{"formula": "Cd2Mg2TeSe3", "sg": "C2", "xc": "r²SCAN+rVV10", "density [g/cm³]": 4.61, "energy above competing phases [meV/atom]": 49, "cohesive energy [eV/atom]": 3.11}
{"formula": "CaLiSb", "sg": "F-43m", "xc": "DFT-HSE06", "computed least direct gap [eV]": 2.68}
{"formula": "Pd2P2O7 (palladium pyrophosphate)", "sg": "C2/c", "xc": "DFT-HSE06", "computed least direct gap [eV]": 2.96, "computed band gap with spin-orbit coupling [eV]": 2.86}
{"formula": "GaPt2LaSi", "sg": "P4/nmm", "xc": "DFT-r2SCAN", "energy of formation [eV/atom]": -1.15}
{"formula": "RaBiO2I", "sg": "Cmcm", "xc": "r²SCAN+rVV10", "density [g/cm³]": 7.53, "energy above competing phases [meV/atom]": -103, "cohesive energy [eV/atom]": 4.28}
{"formula": "Ga3Ca", "sg": "Pm-3m", "xc": "DFT-r2SCAN", "bulk modulus [GPa]": 50}
{"formula": "Sc2TeSe2", "sg": "C2/m", "xc": "DFT-r2SCAN", "density [g/cm³]": 4.73, "energy above competing phases [meV/atom]": 17, "cohesive energy [eV/atom]": 4.85}
{"formula": "uraninite (uranium dioxide)", "xc": "DFT-r2SCAN", "largest atomic moment [μB]": 1.66, "magnetisation [T]": 0.00, "lead of parallel spins over the best other order [meV per magnetic atom]": -8, "experimental value": "ordered moment = 1.82 μB (for U, neutron diffraction)"}
{"formula": "MnSb2O6 (manganese antimonate)", "sg": "P321", "xc": "r²SCAN+U", "computed least direct gap [eV]": 1.07, "experimental value": "MnSb2O6 (P321): band gap = 1.78 eV (nanostructure, photoacoustic spectroscopy)"}
{"formula": "K2Sn2S5", "sg": "C2/c", "xc": "r²SCAN+rVV10", "shear modulus [GPa]": 17, "Young's modulus [GPa]": 43}
{"formula": "Ga4As3P", "sg": "P-43m", "xc": "the RPA on the bulk modulus (on r²SCAN's orbitals)", "bulk modulus by the RPA [GPa]": 78}
{"formula": "V3P", "sg": "P42/n", "case": "(100) face", "xc": "DFT-r2SCAN", "surface energy [J/m2]": 2.65}
{"formula": "VSnO4", "sg": "Cmmm", "xc": "DFT-HSE06", "Young's modulus in HSE06 [GPa]": 315, "shear modulus [GPa]": 123, "bulk modulus [GPa]": 243, "shear modulus of the softest plane and direction [GPa]": 58.0}
{"formula": "NaSCN (sodium thiocyanate)", "sg": "Pnma", "xc": "DFT-r2SCAN", "volume [Å³/atom]": 18.8, "experimental value": "volume = 19.36 Å³/atom (diffraction)"}
{"formula": "C6H3O4N2Cl", "sg": "C2/c", "xc": "r²SCAN+rVV10", "energy of formation [eV/atom]": -0.10}
{"formula": "Ba2NH (barium nitride hydride)", "sg": "R-3m", "xc": "diffusion Monte Carlo on cohesion (with LDA's fixed nodes, against r²SCAN)", "correction by diffusion Monte Carlo to the cohesive energy [eV per atom]": -0.08}
{"formula": "DyGaO3 (dysprosium orthogallate)", "sg": "Pnma", "xc": "derived from DFT (r²SCAN)", "remark": "4f levels left out", "band gap of the r2SCAN run from which G0W0 starts [eV]": 4.78}
{"formula": "Al3ScN4", "sg": "Cm", "xc": "DFT-HSE06", "computed least direct gap [eV]": 5.09}
{"formula": "C2H6TeSBr4", "sg": "P-1", "xc": "DFT-HSE06", "computed least direct gap [eV]": 2.68}
{"formula": "Ruddlesden–Popper Zr2Ba3O7", "xc": "DFT-HSE06", "computed least direct gap [eV]": 4.86}
{"formula": "TaSc4N5", "sg": "Immm", "xc": "DFT-r2SCAN", "volume [Å³/atom]": 11.1}
{"formula": "Ag2MgGeS4", "sg": "P-42m", "case": "(001) surface", "xc": "DFT-r2SCAN", "surface energy [J/m2]": 0.35}
{"formula": "CdAsP", "sg": "I212121", "xc": "HSEsol", "volume [Å³/atom]": 23.0}
{"formula": "AlCuTa", "sg": "Amm2", "xc": "DFT-r2SCAN", "bulk modulus [GPa]": 184}
{"formula": "half-Heusler CoNbSb", "case": "(331) face", "xc": "DFT-r2SCAN", "surface energy [J/m2]": 1.22}
{"formula": "Ni2V4O9", "sg": "Cc", "xc": "r²SCAN+U+rVV10", "energy of formation [eV/atom]": -2.15}
{"formula": "Mn6YGe6", "sg": "P6/mmm", "xc": "DFT-r2SCAN", "shear modulus [GPa]": 97, "Young's modulus [GPa]": 233}
{"formula": "Ba2LaCu2TaO8", "sg": "P4/mmm", "xc": "DFT-HSE06", "computed band gap [eV]": 2.65}
{"formula": "Th2BeB10", "sg": "Pbam", "xc": "DFT-r2SCAN", "net moment [μB/atom]": 0.00}
{"formula": "o-Ni4B3", "xc": "the RPA on the volume (on r²SCAN's orbitals)", "volume by the RPA [Å³ per atom]": 8.40, "experimental value": "volume = 8.36 Å³/atom (diffraction)"}
{"formula": "Al16Rh7Hf6", "sg": "Fm-3m", "xc": "DFT-r2SCAN", "volume [Å³/atom]": 15.7}
{"formula": "Co3Fe2", "sg": "I4/mmm", "xc": "r²SCAN+DMFT at 600 K with a fixed double counting, paramagnetic", "paramagnet's gap by DMFT [eV]": 0.0, "largest instantaneous local moment along one axis by DMFT [μB]": 2.61, "paramagnet's largest lasting local moment along one axis by DMFT [μB]": 2.30}